B₂AsP in P4̄m2, #115, 1/1 superlattice | DFT-LDA | optical absorption threshold at 10 per micron: 3.433 eV | reflectance R at λ = 589 nm: 29.46 % | refractive index n (λ = 589 nm): 3.374 | imaginary refractive index (589 nm): 0.029 | refractive index n (λ = 193 nm): 2.490 | imaginary refractive index (193 nm): 3.713
ZrTiSSe3 in Cm | BEEF-vdW (remark: doubtful: it includes the strain energy of another functional's geometry) | E_f: -1.3 eV per atom
NiAs-type MgTe in P6₃/mmc, #194 | r2SCAN meta-GGA | calculated electronic band gap: 1.4 eV; vs observed: MgTe (F-43m): band gap 3.67 eV (2 K)
Ti₂GaN MAX phase | SOGGA | E_f: -1.4 eV per atom
RbTlK2Cd2O4 in P4mm, 1 + 1 superlattice | HSE06 hybrid DFT | cell volume per atom: 23 Å³ per atom
Sr₂SbBr in R3̄m, #166 | PET-OMat-S (machine-learned potential) | cell volume per atom: 38 Å³ per atom
Zn2SSe in I-42d | HSE06 hybrid DFT | a-axis lattice constant: 5.563 Å | cell length c: 11.12 Å | volumetric mass density: 4.668 g/cm³ | mean nearest-neighbor separation: 2.384 Å | mean bond length at the Se site for 4-fold coordination: 2.461 Å
V₂CoIrNi₂Si₆ in Pm, #6, 1/1 superlattice | MACE-MPA-0 (machine-learned potential) | E_f: -0.4 eV per atom
SrY₂Se₂S₂ in P2, #3, 2/2 superlattice | PET-MAD-S 1.6+D3(BJ) (machine-learned potential) | bulk modulus B: 46 GPa
CoNi3Se2S2 in Cmm2, 1 + 1 superlattice | PET-OMat-S (machine-learned potential) | Debye characteristic temperature from elastic data: 223.4 K
MoWAg₂CuAl₃ in Pm, #6, 2/2 superlattice | HSE06 hybrid DFT | E_f: 0.2 eV per atom
TaZn₂Tl in P4/mmm, #123 | SevenNet-l3i5 (machine-learned potential) | cell volume per atom: 18 Å³ per atom
Co₂HfSiGe in I4mm, #107, 1/1 superlattice | RPA@r2SCAN | E_f: -0.5 eV per atom
Fe3Ge in Pm-3n | DFT-LDA | net spin moment: 1.5 μ_B/atom; vs observed: Fe3Ge (ε (hexagonal), P63/mmc): saturation moment per atom 1.65 μB
BaSrPb4 in P2/m, 1 + 1 superlattice | r2SCAN meta-GGA | E_f: -0.6 eV per atom
Cr₂B₃ in Cmcm, #63 | PBEsol+DMFT | maximum PM-phase persistent d-shell moment: 0.342 μ_B | largest instantaneous d-shell magnetic moment: 1.911 μ_B | mass enhancement factor: 1.305
Ca₂SnPbAsP in P4mm, #99, 1/1 superlattice | PET-OMAD-S (machine-learned potential) | E_f: -0.7 eV per atom
TiGeO₄ in P4̄2₁m, #113, 2/2 superlattice | r2SCAN meta-GGA | optical absorption threshold at 10 per micron: 3.383 eV | reflectance R at λ = 589 nm: 18.45 % | imaginary refractive index (589 nm): 0.000 | refractive index n (λ = 193 nm): 2.154
CsRbAg2Cd2Se4 in P-4m2, 2 + 2 superlattice | MACE-MPA-0+D3(BJ) (machine-learned potential) | cell volume per atom: 28 Å³ per atom
Co₄Si in I4/m, #87 | PET-OMat-S (machine-learned potential) | cell volume per atom: 11 Å³ per atom
Ti2Ta2Ru2Co3Ni3 in R3m, 1 + 1 superlattice | r2SCAN meta-GGA | cell volume per atom: 13 Å³ per atom
InHSe in P1̄, #2 | r2SCAN+D3(BJ) | CBM effective mass: 0.26 m_0
Mg₄PdPtCu₆ in R3̄m, #166, 1/1 superlattice | EAM (force field) (remark: doubtful: it relaxed to a cell whose proportions differ from the given one's by over 8%) | Voigt–Reuss–Hill shear modulus: 35.89 GPa | E_VRH: 96.66 GPa | elastic stiffness constant C11: 144.0 GPa | elastic stiffness constant C12: 76.98 GPa | elastic stiffness constant C13: 81.90 GPa | elastic stiffness constant C33: 182.7 GPa
PbAt₂, 2D form, 2L, θ = 180°, At aligned over a deeper At atom | TPSS | CBM depth below vacuum: 3.8 eV
La2Pd2Ga4SiGe in Pmm2, 1 + 1 superlattice | GGA-PBEsol | E_f: -0.8 eV per atom
WSe₂ in R3̄m, #166 | rev-vdW-DF2 | cell volume per atom: 20 Å³ per atom; vs observed: WSe2 (P63/mmc): volume 20.26 Å³/atom (diffraction)
Na₂SiO₃ in Cmc2₁, #36 | G0W0+BSE | lowest direct exciton binding energy: 1.207 eV | excitation energy of the lowest-lying bright excitonic state: 6.436 eV | BSE refractive index at 589 nm: 1.550; vs observed: refractive index 1.52 (298 K, solid)
WB₂ in R3̄m, #166 | MVS | calculated electronic band gap: 0.0 eV; vs observed: WB2 (P63/mmc): band gap 0 eV (metallic, no gap)
IrCd₄ in Ccce, #68 | TASK | density of states N(E) averaged over approximately EF ± 0.4 eV: 0.378 states/eV per atom
YRhIn₂ in Cmcm, #63 | r2SCAN meta-GGA | calculated electronic band gap: 0.0 eV
Hf₂AgN in P6₃/mmc, #194 | HSE12+SOC | density of states N(E) averaged over approximately EF ± 0.4 eV: 0.278 states/eV per atom
TiSi2-type TiGe₂ | GGA-PBEsol | density of states N(E) averaged over approximately EF ± 0.4 eV: 0.373 states/eV per atom